{"formula": "ZrO2", "sg": "P42/nmc", "case": "(100) surface, 9.0 Å film", "xc": "HSE06 hybrid DFT", "ionisation energy [eV]": 6.04}
{"formula": "CoCu", "sg": "P3̄m1, no. 164", "case": "(101̄0) surface plane, 6.5 Å thick film", "xc": "DFT (PBEsol)", "density of states within about 0.2 eV of the Fermi energy [states/eV per atom]": 0.808, "spin polarization ratio near the Fermi energy [%]": -58.40, "highest spin magnetic moment among all atomic sites [Bohr magnetons]": 1.734}
{"formula": "ordered W₀.₅Mo₀.₅N", "sg": "P3m1, no. 156", "case": "Nb replacing W (site 2 of 2), on 1 of 8 sublattice sites", "xc": "DFT-LDA", "remark": "doubtful: it includes the strain energy of another functional's geometry", "energy of substitution [eV]": -1.62}
{"formula": "ScTi₂N₃", "sg": "Immm, no. 71", "xc": "PET-OMAD-S (machine-learned potential)", "modulus of rigidity (Hill average) [GPa]": 172.8, "polycrystalline Young's modulus (Hill) [GPa]": 412.6, "highest zone-center phonon frequency of the computed cell [1/cm]": 620.1, "E_mix (ref. TiN and ScN, both Fm3̄m) [meV/atom]": -0.986, "Voigt-Reuss-Hill Poisson ratio ν_VRH": 0.194, "longitudinal wave speed cL in a polycrystal [km s⁻¹]": 9.389}
{"formula": "CrSb₂", "sg": "Pnnm, no. 58", "case": "(010) surface plane, 6.8 Å thick film", "xc": "MACE-MPA-0 (machine-learned potential)", "surface energy γ [J m-2]": 0.65}
{"formula": "SiC₃", "sg": "R3m, no. 160", "case": "(112̄0) surface plane, 7.1 Å thick film", "xc": "MEAM (force field)", "surface energy γ [J m-2]": 2.90}
{"formula": "Pb₆SnSe₇", "sg": "I4/mmm, no. 139", "case": "neutral missing Se atom (site 2 of 4), relative to the pure elements, supercell of 28 atoms", "xc": "PET-OMAD-S (machine-learned potential)", "ΔEf [eV]": 1.91}
{"formula": "Mg₆P₃BrCl₂", "sg": "R32, no. 155", "xc": "PBE+D3(BJ)", "effective mass of electrons [mₑ]": 0.28}
{"formula": "Ge₃Br₂I₄", "sg": "P3̄m1, no. 164", "case": "neutral missing I atom (site 2 of 2), 36-site supercell", "xc": "rev-vdW-DF2", "net spin magnetic moment per cell [Bohr magnetons]": 1, "highest spin magnetic moment among all atomic sites [Bohr magnetons]": 0.132}
{"formula": "BaSrTi₂O₆", "sg": "Cm, no. 8", "case": "neutral O interstitial, 30-site supercell", "xc": "HSE06 hybrid DFT", "computed largest gap near EF [eV]": 3.382, "computed electronic gap between occupied and empty levels [eV]": 3.382, "measured": "BaSrTi2O6 (alloy, Pm-3m): band gap = 3.46 eV (film, optical absorption edge)"}
{"formula": "Li₂Ga", "case": "(010)-cut slab, about 9 Å thick, with zinc in place of the outermost lithium", "xc": "DFT (PBEsol)", "workfunction [eV]": 4.24}
{"formula": "BeNi3Al2", "sg": "Cmmm", "xc": "PW91", "density of states within about 0.2 eV of the Fermi energy [states/eV per atom]": 0.487}
{"formula": "ordered TiS₁.₅Se₀.₅", "sg": "P3m1, no. 156", "xc": "PBE+D3(BJ)", "density of states within about 0.4 eV of the Fermi energy [states/eV per atom]": 0.253}
{"formula": "ordered WS₁.₅Se₀.₅", "sg": "P3m1, no. 156", "case": "neutral H at an interstitial site, 24-site supercell", "xc": "GFN1-xTB (tight binding)", "computed largest gap near EF [eV]": 1.025, "computed electronic gap between occupied and empty levels [eV]": 0.000}
{"formula": "W₃S₄Se₂", "sg": "Cm, no. 8", "case": "2D slab, thickness 1 layer", "xc": "r2SCAN+D3(BJ)", "remark": "doubtful", "CBM depth below vacuum [eV]": 3.56}
{"formula": "Ti2C", "sg": "Fd-3m", "xc": "DFT (PBEsol)", "cell length a [Å]": 8.550, "volumetric mass density [g/cm^3]": 4.580, "mean nearest-neighbor separation [Å]": 2.090, "shortest interatomic contact [Å]": 2.090, "measured": "a = 8.6 Å (ordered carbon vacancies, 33 at.% C)"}
{"formula": "Ni₃Sn₄", "sg": "C2/m, no. 12", "case": "(001) surface plane, 5.0 Å thick film", "xc": "PET-OMat-S (machine-learned potential)", "surface energy γ [J m-2]": 0.80}
{"formula": "Hf₂CN", "sg": "P1̄, no. 2", "xc": "r2SCAN meta-GGA", "density of states within about 0.4 eV of the Fermi energy [states/eV per atom]": 0.211}
{"formula": "Lu₃InAl₄O₁₂", "sg": "R3, no. 146", "xc": "DFT (PBEsol)", "computed band gap [eV]": 3.23}
{"formula": "ordered Ge₀.₁₂₅Si₀.₈₇₅", "sg": "P4̄m2, no. 115", "case": "B replacing Si (site 4 of 4), -3% biaxial strain in the (001) plane, 1/28 doping", "xc": "DFT (PBE)", "energy of substitution [eV]": 0.42}
{"formula": "Ag₃In", "sg": "C2/m, no. 12", "case": "(100) surface plane, 10.1 Å thick film", "xc": "DFT (PBE)", "remark": "doubtful", "density of states within about 0.2 eV of the Fermi energy [states/eV per atom]": 0.298}
{"formula": "Li₂MnCoAs₂", "sg": "P4̄m2, no. 115", "case": "(001) surface plane, 12.4 Å thick film", "xc": "DFT (PBE)", "remark": "doubtful", "computed band gap [eV]": 0.00}
{"formula": "ScInAl₂O₆", "sg": "R3, no. 146", "xc": "SevenNet-l3i5+D3(BJ) (machine-learned potential)", "compression modulus [GPa]": 180}
{"formula": "perovskite Ti₃AlC", "case": "neutral missing C atom, relative to the pure elements, supercell of 35 atoms", "xc": "DFT (PBEsol)", "ΔEf [eV]": 2.36}